Computed values

formula & symmetry & case & theory & remark & result & expt. \\
\hline
K2Li4SbAs & Pmm2 & - & GGA-PBEsol & - & median energy of the optical transitions 3.410 eV & - \\
Ba2BiPO2Te3 & Cm & - & r²SCAN & - & hole mass (harmonic mean over directions) 0.306 m_e & - \\
Rh2O3(II)-type Ga2O3 & - & - & LDA & doubtful: it includes the strain energy of another functional's geometry & formation energy -2.15 eV/atom & Ga2O3 (C2/m): formation enthalpy -1089 kJ/mol (298 K, Kubaschewski thermochemical tables) \\
NbMoCo8Al2 & P3m1 & - & SevenNet-l3i5 (machine-learned potential) & - & bulk modulus 181 GPa & - \\
Li2NaTaSe2S2 & Fmm2 & - & G0W0+BSE & - & binding energy of the lowest direct exciton 1.231 eV; energy of the lowest bright exciton 3.595 eV; refractive index at 589 nm with excitons 2.164 & - \\
KHgCl3 & Pm-3m & - & LDA+SOC & - & density of states within about 0.2 eV of the Fermi level 0.142 states/eV per atom & - \\
Ga2TeSe & P3m1 & - & SevenNet-0+D3(BJ) (machine-learned potential) & - & elastic constant C44 6.98 GPa; Poisson's ratio (Hill average) 0.320 & - \\
YCuO3 & R-3c & -0.8% biaxial strain in the (0001) plane & GGA-PBEsol & - & volume 10.4 Å³/atom & - \\
Ni2AuCuN & P4/mmm & - & PBEsol+DMFT & - & largest lasting moment of a d shell in the paramagnet 0.146 μB; largest instantaneous moment of a d shell 1.038 μB; mass enhancement of the quasiparticles 1.514 & - \\
Sr2PtH4 & I4/mmm & - & SevenNet-l3i5+D3(BJ) (machine-learned potential) & - & formation energy -0.63 eV/atom & - \\
Cu4AlInS6 & Cm & -2% [001] uniaxial strain & GGA-PBEsol & - & density of states within about 0.4 eV of the Fermi level 0.487 states/eV per atom; energy relative to the unstrained cell 1.724 meV/atom; uniaxial stress, positive in tension -1.454 GPa & - \\
SrTiN2O8 & C2/c & -3.6% equibiaxial strain in (100), other strain components zero & CHGNet 0.3.0+D3(BJ) (machine-learned potential) & - & energy relative to the unstrained cell 18.76 meV/atom; mean in-plane stress, positive in tension -7.832 GPa & - \\
CoRu2Sb & Fm-3m & - & HSE & - & density of states within about 0.2 eV of the Fermi level 0.274 states/eV per atom; spin polarisation near the Fermi level 49.50 %; largest spin moment on one atom 2.238 μB & - \\
Np & P4/nmm & +3.6% equibiaxial strain in (001), other strain components zero & r2SCAN+SOC & - & density of states within about 0.2 eV of the Fermi level 2.881 states/eV per atom; mean Fermi velocity 1.457 10⁵ m/s; energy relative to the unstrained cell 76.20 meV/atom; mean in-plane stress, positive in tension 15.89 GPa & - \\
CuAs2O6 & P-1 & -0.8% uniaxial strain along [010] & vdW-DF & - & largest spin moment on one atom 0.558 μB & - \\
C16H22Br6F2N2Si & P-1 & - & LDA & without LO-TO splitting & highest zone-center phonon frequency 3108 cm-1 & - \\
Ag2Cu3 & I4/mmm & - & BEEF-vdW & - & formation energy 0.09 eV/atom & - \\
ZrCo3 & Pm-3m & - & GGA-PBEsol & - & density 8.901 g/cm³; mean distance to the nearest neighbour 2.605 Å; lattice constant a 3.684 Å; mean distance from the Co site to its 12 nearest neighbours 2.605 Å & - \\
Mg2SbAs3 & Cmc2_1 & - & mBJ & - & mean electron effective mass 0.47 m_e & - \\
CaZrIrAl & F-43m & - & r²SCAN & doubtful & mean electron effective mass 0.91 m_e & - \\
CrSi & P2_13 & - & MN12-SX & - & calculated band gap 0.00 eV & band gap 0 eV (metallic, no gap) \\
Hf2Nb2WC5 & R3m & - & HSE & - & density of states within about 0.2 eV of the Fermi level 0.201 states/eV per atom & - \\
RhNiCuAl & Pmmm & - & LDA & - & volume 11.7 Å³/atom & - \\
C6H6N4O2 & P-1 & +1.5% biaxial strain in the (001) plane & HSE06+D3 & - & volume 9.3 Å³/atom & unstrained C6H6N4O2 (P-1): volume 9.31 Å³/atom (153 K, diffraction) \\